compound, space group, system, method, calculated energy gap [eV], observed
Cd2 Hg2 S2 Se1 Te1, Pm, "ε_[001] = +0.8%, uniaxial", HSE, 0.00, -
Br1 P1 Ti1, -, "2D form, uniaxial strain of +1.5% in the sheet plane, transverse to the shortest primitive vector", optB88-vdW, 0.00, -
Mg1 O2 Zn1, P3m1, -, GW (G0W0@LDA), 3.70, Mg0.5Zn0.5O (alloy): band gap = 4.5 eV (film)
MgSn5O6, Pm, at 2.5 GPa, HSE06@PBE, 1.26, -
Cu2 Ga1 O4 Sc1, P-3m1, -, LDA (VWN), 1.07, -
Mg1 O3 Zn2, Imm2, at 5 GPa, mBJ, 3.33, "Mg1 O3 Zn2 (alloy, P63mc): band gap = 3.99 eV (film, optical transmission)"
O8 Sn1 Ti3, P3m1, -, GGA-PBE, 3.63, -
Fe2CoPt3Ni2, Pmm2, "+1.5% biaxial strain in the (001) plane, other dimensions held", GGA-PBEsol, 0.00, -
K2PtC2, P-3m1, -, GW (G0W0@PBE), 1.51, -
Hf1 Mo2 N3, Cm, -, GGA-PBEsol, 0.00, -
S1 Te1 W1, R3m, at 2 GPa, r²SCAN, 0.53, -
Al2 Ga1 In1 Sb4, P-4m2, "ε_[110] = +2%, uniaxial", GGA-PBE, 0.19, -